Simulation summary

Formula	Symmetry	System	Theory	Remark	Result	experiment
La8P4Se3	C2/m	-	r²SCAN+rVV10	-	density 5.55 g/cm³; energy above competing phases 45 meV/atom; cohesive energy 5.65 eV/atom; states at Fermi level 0.53 per eV per atom	-
triclinic Ti₃ZrCa₄O₁₂	P-1	-	HSE06	-	net magnetic moment 0.00 μB/atom	-
monoclinic InMg₂CuSe₄	Cm	-	HSE06	-	complexity factor of the holes in HSE06 2.7; hole mass in HSE06, in the lightest direction 0.31 mₑ; hole mass in HSE06, in the heaviest direction 14.59 mₑ; least vertical distance from the holes' band to the next, near its edge, in HSE06 0.06 eV; assured complexity factor of the holes in HSE06 2.3; assured density-of-states mass of the holes in HSE06 1.33 mₑ	-
hexagonal Sr₃CoC₃N₃	P6₃/m	-	an optimally tuned hybrid (PBE-based, with a spin-orbit correction)	-	calculated excess of the least direct gap over the band gap, by the optimally tuned hybrid 0.36 eV	-
monoclinic KGe₂VO₆	C2/c	-	r²SCAN+U	-	largest atomic moment 1.56 μB; magnetisation 0.19 T; lead of parallel spins over the best other order 1 meV per magnetic atom	-
orthorhombic Ga₃PtBa	Cmcm	-	r²SCAN+rVV10	-	volume 21.3 Å³/atom	-
orthorhombic MoV (111)	Cmmm	-	r²SCAN	-	surface energy 2.88 J/m2	-
Pr2NiZn	Amm2	-	r²SCAN	-	volume 24.5 Å³/atom	-
Cd11Ga(CN2)12	C2/m	(101) surface	r²SCAN	-	surface energy 0.28 J/m2	-
orthorhombic ScB₃O₆	Ibam	-	r²SCAN	-	density 3.24 g/cm³; energy above competing phases 65 meV/atom; cohesive energy 6.78 eV/atom	-
monoclinic VSr₂Cl₆	P2₁/c	-	r²SCAN	the magnetic order is undecided	largest atomic moment 2.44 μB; magnetisation 0.15 T; lead of parallel spins over the best other order 0.0 meV per magnetic atom	-
triclinic Se₁₂BrF₇₁	P1	-	optB86b-vdW	-	volume 14.4 Å³/atom	-
tetragonal NbNiSr₂O₆	I4/m	-	r²SCAN	-	elongation of the equilibrium shape 1	-
monoclinic TiUNa₂O₆	P2₁/c	-	HSEsol	-	volume 11.8 Å³/atom	-
cubic V₄TaHf	F-43m	-	r²SCAN	the magnetic order is undecided	largest atomic moment 0.30 μB; magnetisation 0.24 T; size of the spin polarisation at Fermi level 57 %; lead of parallel spins over the best other order 0.0 meV per magnetic atom	-
tetragonal AgLaOSe	P4/nmm	-	r²SCAN	-	calculated band gap 1.67 eV	-
cubic Pt₇Ge (211)	Fm-3m	-	PBEsol	-	surface energy 1.86 J/m2	-
Sr2CuZn2	Cmcm	(010) surface	RPBE	relaxed again to a volume 10% larger than its try's	adsorption energy of H by RPBE -0.17 eV	-
Ti2Pd9Tl	P4/mmm	-	r²SCAN	-	bulk modulus 175 GPa	-
Lu2In	P63/mmc	(11-20) surface	r²SCAN+rVV10	-	surface energy 1.21 J/m2	-
tetragonal InFe₁₄Ge	P4/mmm	-	r²SCAN	-	largest atomic moment 2.98 μB; magnetisation 2.18 T; size of the spin polarisation at Fermi level 47 %; lead of parallel spins over the best other order 46 meV per magnetic atom	-
SrIn2P2	P63/mmc	-	r²SCAN+rVV10	-	formation energy -0.78 eV/atom	-
rhombohedral Sn₂Te₃ (0001)	R-3m	-	r²SCAN+rVV10	-	work function 4.94 eV	-
CrZr8Si7O32	I-4	-	PBE0	-	density 5.23 g/cm³; energy above competing phases 82 meV/atom	-
rhombohedral RhAgS₂	R3m	-	r²SCAN+D4	-	formation energy -0.43 eV/atom	-
monoclinic Sn₄Pb₁₁LiTe₁₆	Cm	non-spin-polarized	HSEsol	-	density 7.73 g/cm³	-
AlZr₃C₂ MAX phase	-	-	r²SCAN	-	bulk modulus 150 GPa	-
spinel ZnGa2O4	Fd-3m	-	r²SCAN	-	shear modulus 87 GPa; Young's modulus 228 GPa	Young's modulus 227 GPa (polycrystal)
tetragonal AuPd₄ (231)	I4/m	-	r²SCAN	-	work function 5.11 eV	-
tetragonal Pd₄SrTe₂	P4₂/mnm	-	r²SCAN	-	shear modulus 32 GPa; Young's modulus 86 GPa	-
tetragonal In₃CuSb₂Te₂	P-4m2	neutral vacancy on the copper sublattice (VCu)	r²SCAN	-	change of the net moment by a vacancy 0.00 μB	-
tetragonal Au₂LaSi₂	I4/mmm	-	r²SCAN	-	volume 19.6 Å³/atom	volume 19.15 Å³/atom (diffraction)